Calculations on W3Mo5N8 (space group P-6m2, #187) (-0.75% uniaxial strain along [0001]) with DFT (PBEsol) yield an atomic volume of 9.9 Å³/atom.

Calculations on In5PAs2Sb2 (space group Imm2) (+3% biaxial strain in the (001) plane) with DFT (PBE) yield an atomic volume of 32.4 Å³/atom.

With EAM (force field), we obtain for NiCu (space group C2/m, #12) an atomic volume of 11.3 Å³/atom.

With TPSS, we obtain for Na (space group Im-3m) (remark: doubtful: the cell isn't fully relaxed) an atomic volume of 38.1 Å³/atom. Experiment gives Na (Im-3m) a volume of 39.49 Å³/atom (293 K, diffraction).

With PET-MAD-S 1.6 (machine-learned potential), we obtain for klockmannite CuSe (space group P63/mmc, #194) an atomic volume of 19.9 Å³/atom. In experiments on it, the volume is 19.31 Å³/atom (diffraction).

With Tersoff (force field), we obtain for Ge3Si (space group P3m1) an atomic volume of 21.9 Å³/atom.

Calculations on 4H-Ge with DFT (PBE) yield an atomic volume of 24.0 Å³/atom. Experiment gives Ge (Fd-3m) a volume of 22.63 Å³/atom (298 K, diffraction).

Calculations on Cr2Tl (space group I4/mmm, #139) with DFT (LDA) yield an atomic volume of 14.3 Å³/atom.

With DFT (PBEsol), we obtain for Nb2S5 (space group I4/mmm, #139) (at 7.5 GPa) an atomic volume of 23.3 Å³/atom.

With SevenNet-0 (machine-learned potential), we obtain for Cs2IBr (space group Fm-3m, #225) (-0.8% biaxial strain in the (001) plane) an atomic volume of 46.8 Å³/atom.

Calculations on Ge2Ga2O5 (space group P-3m1) with rVV10 yield an atomic volume of 12.2 Å³/atom.

With DFT (PBEsol), we obtain for Pb2HfNbO6 (space group P4/mmm, #123) (P4/mmm order with 33% unlike pairs) an atomic volume of 13.6 Å³/atom.

With PET-MAD-S 1.6 (machine-learned potential), we obtain for zircon-type ZrSiO4 (-3% uniaxial strain along [110]) an atomic volume of 10.9 Å³/atom. In experiments on unstrained ZrSiO4 (I41/amd), the volume is 10.88 Å³/atom (diffraction).

With DFT (r2SCAN), we obtain for Ti2Ga3 (space group P4/m, #83) an atomic volume of 15.5 Å³/atom. Experiment gives Ti2Ga3 (P4/m) a volume of 15.84 Å³/atom (diffraction).

Calculations on MnFePtPd (space group Pmmm, #47) (at 2.5 GPa) with DFT (PBEsol) yield an atomic volume of 13.3 Å³/atom.

With GFN1-xTB (tight binding), we obtain for c-TiS2 (-0.75% biaxial strain in the (001) plane) an atomic volume of 18.7 Å³/atom. Measurements on unstrained TiS2 (C2/m) find a volume of 39.12 Å³/atom (diffraction).

With PET-OMAD-S (machine-learned potential), we obtain for Mo5B2Si (space group I4/mcm) an atomic volume of 12.4 Å³/atom. Measurements on it find a volume of 12.46 Å³/atom (diffraction).

With DFT (PBEsol), we obtain for rhombohedral CsGeBr3 (space group R3m) an atomic volume of 32.9 Å³/atom.

With PET-MAD-S 1.6 (machine-learned potential), we obtain for SnGe2SiO8 (space group Cmm2, #35) an atomic volume of 9.6 Å³/atom.

Calculations on SnSi3 (space group P-4m2, #115) with MACE-MPA-0 (machine-learned potential) yield an atomic volume of 24.0 Å³/atom.

Calculations on AlN (space group Fm-3m) (at 1.5 GPa) with SevenNet-l3i5 (machine-learned potential) yield an atomic volume of 8.3 Å³/atom. As measured, AlN (P63mc) at ambient pressure has a volume of 10.43 Å³/atom (diffraction).

Calculations on LiF (space group F-43m) (at 6 GPa) with PBE+D4 yield an atomic volume of 9.5 Å³/atom. In the lab, LiF (Fm-3m) at ambient pressure shows a volume of 8.17 Å³/atom (diffraction).

Calculations on GaAs (space group P63/mmc, #194) with DFT (LDA) yield an atomic volume of 18.5 Å³/atom. In experiments on GaAs (F-43m), the volume is 22.59 Å³/atom (diffraction).

Calculations on InGaO3 (space group I4/mcm, #140) with SevenNet-0 (machine-learned potential) yield an atomic volume of 11.4 Å³/atom. Experimentally, InGaO3 (P63/mmc) has a volume of 11.42 Å³/atom (diffraction).

Calculations on Ga3Al2PAs4 (space group R3m, #160) (+2% uniaxial strain along [0001]) with DFT (PBE) yield an atomic volume of 23.4 Å³/atom.

Calculations on CaH2 (space group P42/mnm, #136) (at 16 GPa) with DFT (PBE) yield an atomic volume of 11.4 Å³/atom. Measurements on CaH2 (Pnma) at ambient pressure find a volume of 12.23 Å³/atom (293 K, diffraction).

Calculations on WGe (space group P-6m2, #187) with PET-OMat-S (machine-learned potential) yield an atomic volume of 15.9 Å³/atom.

With DFT (PBEsol), we obtain for Ru2IrNi (space group P2/m, #10) (at 20 GPa) an atomic volume of 12.2 Å³/atom.

Calculations on MgCdAlGa3O8 (space group R3m) with MACE-MPA-0 (machine-learned potential) yield an atomic volume of 11.1 Å³/atom.

With PET-MAD-S 1.6 (machine-learned potential), we obtain for MgReN2 (space group P63/mmc, #194) an atomic volume of 9.5 Å³/atom.

Calculations on Sn2SSe2Te (space group P3m1) (at 6 GPa) with DFT (LDA) yield an atomic volume of 22.5 Å³/atom.

With PET-OMat-S (machine-learned potential), we obtain for antifluorite Li2Te (space group Fm-3m) (at 0.5 GPa) an atomic volume of 22.5 Å³/atom. Experimentally, Li2Te (Fm-3m) at ambient pressure has a volume of 22.93 Å³/atom (diffraction).